{"formula": "zinc-blende CdSe", "case": "under biaxial strain of -1.5% in the (111) plane", "xc": "PBE+D4", "E(ε) − E(0) [meV/atom]": 3.220, "mean biaxial stress (tension positive) [GPa]": -1.225}
{"formula": "InGa3Al2N6 (indium gallium aluminum nitride)", "sg": "Cm", "xc": "mBJ", "remark": "doubtful", "harmonic mean of the directional hole effective masses [m₀]": 0.833}
{"formula": "NbIr", "sg": "Pmma", "observed": "NbIr (P4/mmm): volume 15.67 Å³/atom (diffraction)", "xc": "PET-OMat-S (machine-learned potential)", "average volume per atom [A^3/atom]": 16}
{"formula": "SrInGe", "sg": "Pnma", "case": "+2% uniaxial strain along [100]", "xc": "PBE", "average volume per atom [A^3/atom]": 29}
{"formula": "YBiAl2O6 (yttrium bismuth aluminum oxide)", "sg": "I-42m", "xc": "rVV10+U", "electron band mass [m₀]": 0.31}
{"formula": "Pd-Ag-Cu-Sn compound PdAg2Cu3Sn2", "sg": "Pm", "case": "-2.4% [100] uniaxial strain", "xc": "PBE", "longest Pd–X distance (X = first-shell neighbor) [Å]": 2.975, "⟨ε_⊥⟩ [%]": 0.887}
{"formula": "MgGaAlO4 (magnesium gallium aluminum oxide)", "sg": "Imma", "case": "(001) in-plane biaxial strain of +3%, no out-of-plane cell relaxation", "xc": "PET-OMAD-S (machine-learned potential)", "E(ε) − E(0) [meV/atom]": 20.48, "mean biaxial stress (tension positive) [GPa]": 10.19}
{"formula": "Re", "sg": "P63/mmc", "case": "+3% uniaxial strain along [0001]", "observed": "unstrained Re (hcp, P63/mmc): density 21.02 g/cm³ (293 K)", "xc": "PBE", "length of lattice vector a [Å]": 2.757, "length of lattice vector c [Å]": 9.220, "theoretical density [g cm⁻³]": 20.38, "average distance from each atom to its closest neighbor [Å]": 2.757, "shortest center-to-vertex distance in the Re coordination polyhedron [Å]": 2.757, "longest Re–X distance (X = first-shell neighbor) [Å]": 2.801}
{"formula": "ordered Pt2Ge0.5Si0.5", "sg": "C2/m", "case": "6 GPa", "xc": "PBEsol", "average volume per atom [A^3/atom]": 15}
{"formula": "ordered WSe1.5Te0.5", "sg": "P3m1", "case": "uniaxial strain ∥ [11-20]: -3%, transverse dimensions constant", "xc": "rev-vdW-DF2", "E(ε) − E(0) [meV/atom]": 11.96, "σ_uniaxial (tensile > 0) [GPa]": -6.052}
{"formula": "β-AgI", "sg": "P63mc", "observed": "a = 4.592, c = 7.512 Å (β, wurtzite, 300 K), density 5.68 g/cm³ (iodyrite)", "xc": "PBEsol", "length of lattice vector a [Å]": 4.558, "length of lattice vector c [Å]": 7.448, "theoretical density [g cm⁻³]": 5.819, "average distance from each atom to its closest neighbor [Å]": 2.791}
{"formula": "Zn4SeTe3", "sg": "P3m1", "xc": "SevenNet-l3i5 (machine-learned potential)", "remark": "without LO-TO splitting", "highest optical phonon frequency at Γ [cm⁻¹]": 194}